Calculated properties

GGA-PBEsol run on Al2Mo (Fm-3m, no. 225) (remark: without LO-TO splitting) finished: highest optical phonon frequency at Γ = 282 1/cm
MACE-MPA-0 (machine-learned potential) run on Pb2HfTiO6 (Pmm2, no. 25) (remark: without LO-TO splitting) finished: highest optical phonon frequency at Γ = 690 1/cm
GGA-PBE run on Hg2ZnTe3 (C2), +1% uniaxial strain along [100], other dimensions held (remark: without LO-TO splitting) finished: highest optical phonon frequency at Γ = 180 1/cm
PET-OMat-S (machine-learned potential) run on Ag2GeWSe6 (R3, no. 146) (remark: without LO-TO splitting) finished: highest optical phonon frequency at Γ = 241 1/cm
SevenNet-0 (machine-learned potential) run on Ce2AsO2 (I4/mmm, no. 139) (remark: without LO-TO splitting) finished: highest optical phonon frequency at Γ = 418 1/cm
MACE-MPA-0 (machine-learned potential) run on RePdAgIn (F-43m), on the lattice of MnPdAgIn (remark: without LO-TO splitting) finished: highest optical phonon frequency at Γ = 159 1/cm
EAM (force field) run on ordered W0.5Mo0.5 (Cmme, no. 67), -1.6% biaxial strain in the (001) plane (remark: without LO-TO splitting) finished: highest optical phonon frequency at Γ = 271 1/cm
MACE-MPA-0 (machine-learned potential) run on Sn3GeSi2N8 (Pm, no. 6) (remark: without LO-TO splitting) finished: highest optical phonon frequency at Γ = 828 1/cm
GGA-PBEsol run on ordered Al0.5In0.5N (P3m1, no. 156), on the lattice of AlGaN2 (remark: without LO-TO splitting) finished: highest optical phonon frequency at Γ = 890 1/cm
PBE+D3(BJ) run on HgZnAsI (P3m1) (remark: without LO-TO splitting) finished: highest optical phonon frequency at Γ = 242 1/cm
LDA run on InAlSe3 (R32) (remark: without LO-TO splitting) finished: highest optical phonon frequency at Γ = 296 1/cm
MACE-MPA-0 (machine-learned potential) run on ordered Ta0.75Nb0.25C (P-6m2, no. 187) (remark: without LO-TO splitting) finished: highest optical phonon frequency at Γ = 541 1/cm
r²SCAN run on antifluorite Mg2Ge (Fm-3m) (remark: without LO-TO splitting) finished: highest optical phonon frequency at Γ = 264 1/cm
GGA-PBEsol run on α-CsCl (Pm-3m), at 0.5 GPa (remark: without LO-TO splitting) finished: highest optical phonon frequency at Γ = 101 1/cm; vs lab value: CsCl (Pm-3m): highest zone-centre phonon 101 cm⁻¹ (film, far-infrared transmission)
MACE-MPA-0 (machine-learned potential) run on MgTeO4 (Cmcm, no. 63) (remark: without LO-TO splitting) finished: highest optical phonon frequency at Γ = 816 1/cm
GGA-PBEsol run on ordered In0.5Ga0.5N (P-4m2, no. 115), +1.8% shear strain between [110] and [001] (remark: without LO-TO splitting) finished: highest optical phonon frequency at Γ = 612 1/cm
GGA-PBE run on ordered AlAs0.5Sb0.5 (R3m, no. 160) (remark: without LO-TO splitting) finished: highest optical phonon frequency at Γ = 349 1/cm
SevenNet-l3i5 (machine-learned potential) run on InCoO3 (Pm-3m, no. 221) (remark: without LO-TO splitting) finished: highest optical phonon frequency at Γ = 631 1/cm
MACE-MPA-0 (machine-learned potential) run on Pt3Ge3BC (Amm2, no. 38) (remark: without LO-TO splitting) finished: highest optical phonon frequency at Γ = 695 1/cm
GGA-PBE run on In2GaAlN4 (Cm, no. 8) (remark: without LO-TO splitting) finished: highest optical phonon frequency at Γ = 666 1/cm
SevenNet-0 (machine-learned potential) run on CuAl (P4/mmm, no. 123), on the lattice of TiAl (remark: without LO-TO splitting) finished: highest optical phonon frequency at Γ = 96 1/cm
LDA run on copper(II) bromide, two-dimensional structure (remark: without LO-TO splitting) finished: highest optical phonon frequency at Γ = 180 1/cm
PET-MAD-S 1.6 (machine-learned potential) run on ordered Ta0.5Nb0.5C (P-6m2, no. 187) (remark: without LO-TO splitting) finished: highest optical phonon frequency at Γ = 694 1/cm
PET-MAD-S 1.6 (machine-learned potential) run on HfSi3C2Ge2 (P3m1, no. 156) (remark: without LO-TO splitting) finished: highest optical phonon frequency at Γ = 800 1/cm
GFN1-xTB (tight binding) run on Ti4CN3 (Pm-3m), at 5 GPa (remark: without LO-TO splitting) finished: highest optical phonon frequency at Γ = 555 1/cm
PET-OMAD-S (machine-learned potential) run on ordered MgSe0.4Te0.6 (C2/m, no. 12) (remark: without LO-TO splitting) finished: highest optical phonon frequency at Γ = 223 1/cm
CHGNet 0.3.0 (machine-learned potential) run on NiAs-type CuSn (remark: without LO-TO splitting) finished: highest optical phonon frequency at Γ = 193 1/cm
PET-MAD-S 1.6 (machine-learned potential) run on W2Hf3C5 (I-4m2, no. 119) (remark: without LO-TO splitting) finished: highest optical phonon frequency at Γ = 723 1/cm
PET-MAD-S 1.6 (machine-learned potential) run on Ti2P4Te (P-6m2) (remark: without LO-TO splitting) finished: highest optical phonon frequency at Γ = 475 1/cm
GGA-PBE run on CdGeNBi (P3m1, no. 156) (remark: without LO-TO splitting) finished: highest optical phonon frequency at Γ = 593 1/cm
MACE-MPA-0+D3(BJ) (machine-learned potential) run on ordered Sc0.25In0.75N (Pm-3m, no. 221), -3% biaxial strain in the (001) plane (remark: without LO-TO splitting) finished: highest optical phonon frequency at Γ = 527 1/cm
PET-OMat-S (machine-learned potential) run on NiPd (P-6m2, no. 187) (remark: without LO-TO splitting) finished: highest optical phonon frequency at Γ = 245 1/cm